With PET-OMat-S+D3(BJ) (machine-learned potential), we obtain for V3In3N8 (#174) (-0.8% biaxial strain in the (0001) plane) a volume of 15 Å³/atom. With GGA-PBEsol, we obtain for InAl3N4 (#186) (+2% biaxial strain in the (0001) plane) a strain normal to the (0001) plane of -1.219 %. Calculations on SiGe (#187) with PET-MAD-S 1.6 (machine-learned potential) yield a volume of 21 Å³/atom. With SCAN, we obtain for Ti3Zr2HfN6 (#8) (-3% biaxial strain in the (001) plane) a density of states within about 0.4 eV of the Fermi level of 0.335 states/eV per atom. Calculations on Hf2Au (I4/mmm) with LDA (remark: without LO-TO splitting) yield a highest zone-center phonon frequency of 170 cm-1. With GGA-PBEsol, we obtain for SnSi3Ge4 (#38) (+2.4% uniaxial strain along [010]) an energy relative to the unstrained cell of 4.509 meV/atom and a uniaxial stress, positive in tension of 2.655 GPa. Calculations on ZnMgCd2S2Se2 (#42) with PET-MAD-S 1.6 (machine-learned potential) yield a volume of 25 Å³/atom. With r²SCAN+rVV10, we obtain for Ge3SO6 (#63) a formation energy of -1.3 eV/atom. With PET-OMat-S (machine-learned potential), we obtain for a sheet of Sn3BiSb5Te12 a formation energy of -0.2 eV/atom. Calculations on Hg5CdS6 (#5) with LDA (remark: doubtful: it relaxed to a cell whose proportions differ from the given one's by over 8%) yield a hole mass (harmonic mean over directions) of 0.529 m_e. With SevenNet-l3i5 (machine-learned potential), we obtain for CrHf4N5 (#87) a bulk modulus of 248 GPa. Calculations on CdCl2 (#166) with HSE yield a calculated band gap of 4.6 eV. In experiments on CdCl2 (R-3m), the band gap is 6.4 eV (single crystal, near-normal-incidence reflectance). With GGA-PBEsol, we obtain for ScCu2AlO4 (P-3m1) a bulk modulus of 160 GPa. Calculations on β-FeB (Pnma) with CHGNet 0.3.0 (machine-learned potential) yield a volume of 8 Å³/atom. As measured, it has a volume of 8.23 Å³/atom (300 K, diffraction). With GGA-PBE, we obtain for Al2MnB6 (#166) a density of 3.959 g/cm³, a mean distance to the nearest neighbour of 1.913 Å, a lattice constant a of 5.142 Å, a lattice constant c of 9.551 Å and a mean distance from the Mn site to its 12 nearest neighbours of 2.337 Å. With PET-OMat-S (machine-learned potential), we obtain for HfWGe2Si2 (C2) a volume of 16 Å³/atom. With GGA-PBEsol, we obtain for AlNiCoMn (#99) (+0.75% shear strain between [110] and [001]) a net magnetic moment of 1.1 μB/atom. Measurements on unstrained AlNiCoMn (alloy, Pm-3m) find a saturation moment per atom of 1.17 μB (0 K, VSM at 1.5 T). Calculations on A15 Nb3Pt (Pm-3n) (at 6 GPa) with WC yield a density of states within about 0.2 eV of the Fermi level of 1.168 states/eV per atom. Calculations on ZrSi5C6 (#146) with GFN1-xTB (tight binding) yield a volume of 12 Å³/atom. With HSE, we obtain for ZnHg3Se4 (#156) a calculated band gap of 0.3 eV. Calculations on TiScO3 (#167) with GGA-PBE yield a density of states within about 0.2 eV of the Fermi level of 0.439 states/eV per atom, a spin polarisation near the Fermi level of 87.85 % and a largest spin moment on one atom of 0.748 μB. With GGA-PBEsol, we obtain for GaIn3Sb4 (#215) a density of 5.649 g/cm³, a mean distance to the nearest neighbour of 2.732 Å, a lattice constant a of 6.422 Å and a mean distance from the Sb site to its 4 nearest neighbours of 2.782 Å. Calculations on NaLaSn2O6 (Fm-3m) with PBEsol+D3(BJ) yield a calculated smallest direct gap of 1.563 eV. Calculations on In2Sc3N5 (#139) (+3% biaxial strain in the (001) plane) with MACE-MPA-0+D3(BJ) (machine-learned potential) yield an energy relative to the unstrained cell of 23.34 meV/atom and a mean in-plane stress, positive in tension of 9.939 GPa. Calculations on cubic SnSrO3 (#221) with rigid-ion Morse (force field) yield a volume of 13 Å³/atom. Measurements on SnSrO3 (Pnma) find a volume of 13.07 Å³/atom (diffraction). With GGA-PBEsol, we obtain for Ti3HfO8 (#115) (on the lattice of HfZr3O8) a calculated smallest direct gap of 2.053 eV. Calculations on SiO2 (#141) with GGA-PBEsol yield a calculated smallest direct gap of 6.556 eV. In experiments on SiO2 (P42/mnm), the optical gap is 8.75 eV (single crystal, 290 K, optical absorption threshold). Calculations on HfO2 (Pca21) with LDA (remark: doubtful: it includes the strain energy of another functional's geometry) yield an energy relative to the P21/c structure of 11.24 meV/atom. Calculations on ZrHfS4 (P-6m2) with LDA (remark: doubtful) yield a density of states within about 0.2 eV of the Fermi level of 0.211 states/eV per atom. Calculations on rhombohedral TiBaO3 (+3% uniaxial strain along [0001]) with GGA-PBEsol yield a volume of 13 Å³/atom. Experimentally, unstrained TiBaO3 (R3m) has a volume of 12.84 Å³/atom (diffraction). With SevenNet-l3i5 (machine-learned potential), we obtain for cotunnite (PbCl2) (-0.8% uniaxial strain along [100]) an energy relative to the unstrained cell of 0.122 meV/atom and a uniaxial stress, positive in tension of -0.171 GPa. With rev-vdW-DF2, we obtain for AlB3N4 (#187) a volume of 11 Å³/atom.